HfP2Y, slab model of the (11-20) surface, film thickness ~8 Å, plane indexed on the ordered lattice | rev-vdW-DF2+U+SOC | density of states within about 0.2 eV of the Fermi level 0.429 states/eV per atom
HfPtPd2 in Cmcm, neutral Hf vacancy, 32-atom cell | DFT (r2SCAN) (remark: doubtful: the average over energy may be far from the value at the Fermi level itself, and can even change the other way) | density of states within about 0.4 eV of the Fermi level 0.423 states/eV per atom
Ag2InSr2(0 1 0) slab in C2/c, thickness t = 6.1 Å | mBEEF | calculated band gap 0.00 eV
MoNbS2Se2 in C2/m, nanosheet, 2 ML | DFT (r2SCAN) | density of states within about 0.2 eV of the Fermi level 0.482 states/eV per atom
Fe2NiPt2Si2 in Cm | DFT (r2SCAN) | magnetic moment 0.83 μB per atom
TiAl in Pmma | r2SCAN+D3(BJ)-ATM | calculated band gap 0.00 eV; vs measured: TiAl (P4/mmm): band gap 0 eV (metallic, no gap)
FeRbSe2 in C2/c, As replacing Se (AsSe), 1 out of 16 | DFT (r2SCAN) | substitution energy 1.88 eV
Cs3RbK2Sb2 in P3m1, Ca substituting for K (site 1 of 2), 1 in 8 | DFT (r2SCAN) (remark: doubtful: the moment doesn't fit the electron count, so bands are partly filled on this k-mesh) | net spin moment of the cell 0.750 μB | largest spin moment on one atom 0.098 μB